DFT results

Task: estimate the MACE-MPA-0 (machine-learned potential) result for Ba2NbPbO6 in Amm2.
Answer: lowest zone-centre optic mode frequency (negative when imaginary) 37.42 cm-1

Q: What does DFT-PBE give for Ga₂AlAs₃ (gallium aluminum arsenide) in Imm2, No. 44 ([010] axis strained uniaxially by -0.8%)?
A: The lowest zone-centre optic mode frequency (negative when imaginary) is 74.13 cm-1.

Q: What does r²SCAN+D3(BJ) give for Ga₂AlBN₄ in Pmm2, No. 25?
A: The unit-cell edge length a is 3.016 angstrom, the length of lattice vector b is 6.029 angstrom, the c-axis length is 5.287 angstrom, the volumetric mass density is 4.028 g cm⁻³ and the ⟨dNN⟩ is 1.686 angstrom.

Task: estimate the SevenNet-0 (machine-learned potential) result for NaLaSn₂O₆ (sodium lanthanum tin oxide) in P4/mmm, No. 123.
Answer: isotropic shear modulus μ (Hill approximation) 67.22 GPa, VRH-averaged elastic modulus E 173.2 GPa, second-order elastic constant C11 247.2 GPa, second-order elastic constant C12 66.76 GPa, second-order elastic constant C13 87.89 GPa and second-order elastic constant C33 250.4 GPa

Q: What does PBE+D3(BJ) give for HgO (mercury oxide) in P3₂21, No. 154 (under biaxial strain of +1.5% in the (0001) plane)?
A: The unit-cell edge length a is 3.704 angstrom, the c-axis length is 8.721 angstrom, the volumetric mass density is 10.41 g cm⁻³, the ⟨dNN⟩ is 2.069 angstrom, the min. O–1NN distance is 2.069 angstrom and the longest O bond length in the first coordination shell is 2.069 angstrom.
As measured, unstrained HgO (P3121) has a = 3.577, c = 8.681 Å (diffraction). As measured, unstrained HgO (trigonal, P3121) has a density of 11.14 g/cm³.

Task: estimate the vdW-DF-C09 result for Ge₂TeSe in Pmc2₁, No. 26.
Answer: hole eff. mass (directional harmonic avg.) 0.279 m_0

Task: estimate the LAK result for the W-Pb compound WPb₂ in P6₂22, No. 180.
Answer: electronic DOS in a window of about ±0.2 eV centered on the Fermi energy 0.513 states/eV per atom

Task: estimate the DFT-PBE result for wurtzite BP (under biaxial strain of +1% in the (0001) plane).
Answer: lowest zone-centre optic mode frequency (negative when imaginary) 214.6 cm-1 and ⟨ε∞⟩ 9.089
As measured, unstrained BP (F-43m) has an electronic permittivity of 7.8 (300 K).

Q: What does PW91 give for ScAg2 in I4/mmm?
A: The electronic DOS in a window of about ±0.2 eV centered on the Fermi energy is 0.406 states/eV per atom and the mean carrier speed at the Fermi energy is 5.121 10⁵ m/s.

Q: What does AM05 give for B₆P in R-3m, No. 166 (at 3 GPa)?
A: The lowest zone-centre optic mode frequency (negative when imaginary) is 324.6 cm-1.

Q: What does HSE06@PBE give for LaYAl₂O₆ (lanthanum yttrium aluminum oxide) in R32, No. 155 ([0001] axis strained uniaxially by +2%)?
A: The calculated minimum direct energy gap is 6.529 eV.

Q: What does GFN1-xTB (tight binding) give for HfTi3O8 in C2/m (-1% biaxial strain in the (100) plane) (remark: doubtful: the result may have an error that comes from the set-up or the analysis)?
A: The electron effective mass m* is 1.38 m_0.